Simulation summary

| Crystal | Symmetry | System | Theory | Remark | Result | experimental value |
|---|---|---|---|---|---|---|
| tetragonal barium carbide | I4/mmm, tetragonal | - | rVV10 | - | calculated direct band gap 2.20 eV | - |
| orthorhombic chromium(III) oxychloride (CrOCl) | Pmmn, orthorhombic | - | rVV10 | - | calculated direct band gap 1.37 eV | band gap = 2.8 eV (bulk) |
| calcite-type vanadium borate | R-3c, rhombohedral | - | PBE+D3 | - | average volume per atom 8.9 Å³ per atom | volume = 8.64 Å³/atom (diffraction) |
| PbBrF | P4/nmm | - | r2SCANh | - | a-axis length 4.173 Å; lattice parameter c 7.733 Å | a = 4.18, c = 7.59 Å (PbFCl type) |
| zircon-type holmium orthovanadate | - | - | BEEF-vdW | - | bulk modulus B 126 GPa | bulk modulus = 143 GPa (powder, high-pressure X-ray diffraction in argon) |
| monoclinic manganese tungstate (MnWO4) | P2/c, monoclinic | - | PBE0 | - | G_iso 49.6 GPa; E (polycrystalline average) 133 GPa; ν (polycrystalline) 0.336; stiffness matrix element C11 207 GPa; stiffness matrix element C12 89.7 GPa; stiffness matrix element C13 108 GPa | - |
| sylvanite AgAuTe4 | - | - | AM05 | - | E_f -0.07 eV/atom | - |
| rocksalt europium sulfide | - | - | revPBE | - | spin magnetic moment μ_S on the europium atom 6.76 μ_B | - |
| olivine cadmium orthogermanate | - | - | HSE06 | - | E_f -1.43 eV/atom | - |
| TmZn | Pm-3m | - | r2SCAN0 | - | E_f -0.39 eV/atom | - |
| tetragonal CsAuI3 perovskite | I4/mmm, tetragonal | structure relaxed with r2SCAN+rVV10 | HLE17 | - | calculated E_gap 0.40 eV | band gap = 1.31 eV (mixed-valence double perovskite, direct) |
| orthorhombic calcium silicon nitride | - | - | GGA-PBEsol | - | average volume per atom 12.0 Å³ per atom | volume = 12.11 Å³/atom (150 K, diffraction) |
| alpha-potassium bifluoride | I4/mcm, tetragonal | - | BEEF-vdW | without LO-TO splitting | highest Γ-point phonon frequency 1286 cm^-1 | highest zone-centre phonon = 1450 cm⁻¹ (infrared absorption between 90 and 293 K) |
| zincblende zinc sulfide | - | - | revTPSS | - | E_f -0.72 eV/atom | formation enthalpy = -206 kJ/mol (sphalerite, 298 K) |
| CsLaP4O12 | P21 | - | r²SCAN | - | cohesion energy 5.57 eV/atom | - |
| eulytite (bismuth orthosilicate) | - | - | r2SCAN+D3 | - | optical permittivity ε_opt 3.97 | - |
| hcp rhenium | P6_3/mmc, hexagonal | - | r2SCANh | - | a-axis length 2.750 Å; lattice parameter c 4.454 Å | a = 2.76, c = 4.458 Å (powder X-ray diffraction) |
| C15 HfCo2 | Fd-3m, cubic | - | r²SCAN | - | magnetic moment 0.68 μB per atom | - |
| MgO | Fm-3m | - | revTPSS | - | a-axis length 4.226 Å | a = 4.21 Å (powder, X-ray diffraction) |
| rocksalt sodium bromide | Fm-3m, cubic | - | HSE06+D3 | - | calculated E_gap 5.61 eV | band gap = 7.1 eV |
| CsCl-type LaAg | Pm-3m | - | r2SCANh | - | a-axis length 3.825 Å | a = 3.815 Å (295 K) |
| K2NiF4-type strontium orthotitanate | - | with r2SCAN cell and atomic positions | r2SCAN with independent particles and HSE06's gap, at 589 nm | - | n 2.11; linear birefringence 0.0315 | - |
| rhombohedral rhodium(III) oxide (Rh2O3) | R-3c, rhombohedral | - | revPBE+D3 | - | E_f -0.54 eV/atom | Rh2O3 (phase not stated): formation enthalpy = -382.39 kJ/mol (298 K) |
| sulvanite Cu3NbSe4 | P-43m | on the r2SCAN structure | DD-RSH-CAM with spin-orbit coupling | - | calculated direct band gap 3.14 eV | smallest direct gap = 2.45 eV (powder, optical absorption) |